Simulation summary

At the RS-DDH level, TeO<sub>3</sub> in R-3c ([0001] axis strained uniaxially by +1.5%) shows a calculated band gap of 3.11 eV. Measurements on unstrained TeO3 (VF3-type rhombohedral (phase I, beta-TeO3), R-3c) find a band gap of 3.25 eV (powder). According to DSH, 2H-GaS (under +1.2% shear between [1-100] and [0001]) has a calculated band gap of 2.94 eV. When unstrained GaS (P63/mmc) is measured, the band gap is 2.5 eV.